{"compound": "F6 Si1 Zn1", "space_group": "R-3", "method": "r2SCAN+rVV10", "electron band mass [m_0]": 0.58}
{"compound": "perovskite KZnF3", "space_group": "Pm-3m", "method": "r2SCAN", "bulk modulus B [GPa]": 85, "experiment": "bulk modulus 80 GPa (adiabatic)"}